First-principles data

| Crystal | Symmetry | System | Functional | Remark | Volume [Å³/atom] | experiment |
|---|---|---|---|---|---|---|
| 2H-tungsten(IV) sulfide | - | - | rev-vdW-DF2 | - | 18 | volume 17.68 Å³/atom (diffraction) |
| Ni2InSb | P21 | - | PET-OMat-S (machine-learned potential) | doubtful: it relaxed to a cell whose proportions differ from the given one's by over 8% | 17 | - |
| Ag3Sb (silver antimonide) | #25 | - | DFT (r2SCAN) | - | 20 | volume 18.93 Å³/atom (diffraction) |
| Mn3Fe3Sn2 intermetallic | #187 | -3% biaxial strain in the (0001) plane | DFT (PBE) | - | 13 | - |
| zinc-blende gallium mononitride | #216 | - | PET-OMAD-S+D3(BJ) (machine-learned potential) | - | 11 | GaN (P63mc): volume 11.52 Å³/atom (diffraction) |
| Li4SrCS | #187 | - | DFT (PBEsol) | - | 17 | - |
| Al3AsSb2 | #156 | - | DFT (PBEsol) | - | 27 | - |
| BaCa2Mn2O7 (barium calcium manganese oxide) | #63 | - | PBE+U | - | 12 | - |
| Ru2GeSi | #4 | - | WC | - | 14 | - |
| BaSrCd4As4 (barium strontium cadmium arsenide) | #164 | at 0.5 GPa | DFT (PBE) | - | 27 | - |
| CrB-type YbSi | Cmcm | - | PET-OMat-S (machine-learned potential) | - | 21 | - |
| NbRu2 intermetallic | #227 | - | DFT (PBE) | - | 16 | - |
| In3Hg5O4 (indium mercury oxide) | #12 | at 5 GPa | SevenNet-l3i5 (machine-learned potential) | - | 19 | - |
| TaTi3Te8 | P-3m1 | - | PBE+D3(BJ) | - | 25 | - |
| GeSi3 | #10 | - | DFT (PBE) | - | 21 | - |
| Sn2SeTe | #166 | - | DFT (PBE) | - | 31 | - |